First-principles data

According to r2SCAN+rVV10, GdHg<sub>7</sub>LiS<sub>8</sub>Se<sub>8</sub>Zn<sub>7</sub> (Cm) has an atomic volume of 24.2 A^3/atom.
At the PBEsol level, AgHg<sub>2</sub>Zr<sub>5</sub> (P4<sub>2</sub>/mcm) shows a magnetic moment of 0.00 μB per atom.
According to r2SCAN, Y2Cd5O8 (Immm) has an atomic volume of 14.1 A^3/atom.
At the the study of a defect in HSE06 (with r2SCAN's lattice and size correction) level, a F substitutional on O (F<sub>O</sub>) in sodium ditungstate (Cmce) shows a HSE06 donor transition level of the dopant below the conduction-band minimum of 2.01 eV, an acceptor transition level of the defect above the valence band maximum (HSE06) of 4.94 eV and a HSE06 depth of the defect's deepest level from the nearer band edge of 2.01 eV.
At the r2SCAN level, Bi<sub>2</sub>Ni<sub>9</sub>S<sub>8</sub> (P4/mmm) shows a density ρ of 6.98 g/cm^3, a formation energy ΔE<sub>cp</sub> relative to the most competing phases of 25 meV per atom, an atomization energy per atom of 4.09 eV/atom and a N(E<sub>F</sub>) of 0.35 per eV per atom.
At the r2SCAN+U level, Na3Mo4O12 (R-3) shows a formation energy of -2.05 eV/atom.
At the r2SCAN level, Ag3Hg (P2/m) shows a shear modulus of 21 GPa and a Young's modulus of 58 GPa.
According to r2SCAN, BaS<sub>4</sub>Zn<sub>3</sub> (P2) has an atomic volume of 24.6 A^3/atom.
At the r2SCAN+rVV10 level, YBiSe3 (R3m) shows an atomic volume of 28.6 A^3/atom.
According to HSE06, Ba<sub>3</sub>Cl<sub>2</sub>O<sub>5</sub>Sc<sub>2</sub> (I4/mmm) has a magnetic moment of 0.00 μB per atom.
At the r2SCAN level, O<sub>3</sub>TaTl (Pm-3m) shows a magnetic moment of 0.00 μB per atom.
According to r2SCAN, a neutral vacant O site (Va<sub>O</sub>) in silver niobate (R3c) (O-rich) has an energy of formation of 4.38 eV.
According to r2SCAN, Ba<sub>2</sub>CaO<sub>6</sub>Ru (Fm-3m) has a magnetic moment of 0.20 μB per atom.
According to r2SCAN+rVV10, HfZr4Ti2TcSe16 (C2/m) has a density ρ of 5.70 g/cm^3, a formation energy ΔE<sub>cp</sub> relative to the most competing phases of 48 meV per atom and an atomization energy per atom of 5.08 eV/atom.
According to r2SCAN, an IMg<sub>2</sub>P(0001) slab (P-3m1) has a VBM depth below vacuum of 6.16 eV.
At the r2SCAN level, Na12Mg2In8Ge2Se5S19 (Pm) shows a theoretical bandgap of 0.32 eV.
At the r2SCAN level, Cs<sub>2</sub>Ge<sub>3</sub>LiSb (P2<sub>1</sub>3) shows a density ρ of 4.30 g/cm^3, a formation energy ΔE<sub>cp</sub> relative to the most competing phases of 26 meV per atom and an atomization energy per atom of 2.81 eV/atom.
According to r2SCAN+rVV10, alumina (P-3m1) (ISPIN = 1) has a theoretical bandgap of 2.80 eV. When Al2O3 (hR10, R-3c) is measured, the band gap is 8.7 eV (ceramic, >99% purity).
According to r2SCAN, CuAlSi2As4 (I-4) has a theoretical bandgap of 1.04 eV.
At the r2SCAN+U level, Cu<sub>2</sub>O<sub>9</sub>V<sub>4</sub> (C2/c) shows a formation energy of -2.04 eV/atom.
According to r2SCAN, the (221) surface of Co5Al3 (Cmmm) has a work function Φ of 4.87 eV.
At the r2SCAN level, hafnium (P6/mmm) shows a formation energy of 0.03 eV/atom.
According to r2SCAN, AcInLi<sub>2</sub>Se<sub>4</sub> (P3<sub>1</sub>21) has a hydrogenic donor ionization energy E<sub>D</sub> of 61.7 meV, an orbit radius of a donor electron in the hydrogenic model of 7.8 Å and a total (electronic + ionic) dielectric constant ε<sub>0</sub> for screening of a point charge of 16.2.
At the r2SCAN level, a B<sub>2</sub>Cr<sub>3</sub>(0 4 1) slab (Cmmm) (ISPIN = 1) shows a surface energy per unit area of 3.39 J/m^2.
At the r2SCAN+rVV10 level, a HfNb<sub>3</sub>Se<sub>2</sub>(1 0 1) slab (C2/m) shows a surface energy per unit area of 0.71 J/m^2.
At the r2SCAN level, Li8Ag24Po5 (P-3) shows a magnetic moment of 0.00 μB per atom.
At the r2SCAN+rVV10 level, an Ag<sub>2</sub>Cd<sub>7</sub>S<sub>8</sub>(3 0 1) slab (I-4m2) shows a surface energy per unit area of 0.61 J/m^2.
At the a learned potential, on a structure that the potential relaxed and DFT didn't level, Cu<sub>2</sub>GeHgTe<sub>4</sub> (P2<sub>1</sub>/m) shows a volume after relaxation with a machine-learning interatomic potential instead of DFT of 27.49 A^3/atom, an E<sub>f</sub> (MLIP energy and geometry, not DFT-relaxed) of -0.081 eV/atom and a MLP-predicted formation energy with respect to competing phases for a structure relaxed by the MLP only, without DFT of 81 meV per atom.
At the r2SCAN+U level, La<sub>2</sub>Mg<sub>12</sub>O<sub>15</sub> (P-4m2) shows a density ρ of 4.16 g/cm^3.
According to HSE06, a neutral O vacancy in Mg2Nb2O7 (C2/m) (O-rich) has an energy of formation of 5.26 eV.
According to r2SCAN+U, MoO<sub>5</sub>P (Cc) has an atomic volume of 12.4 A^3/atom. In experiments on it, the volume is 12.23 Å³/atom (300 K, diffraction).
According to r2SCAN, a NiPr<sub>2</sub>Sn<sub>6</sub>(0 6 1) slab (Cmmm) (ISPIN = 1) has a surface energy per unit area of 0.87 J/m^2.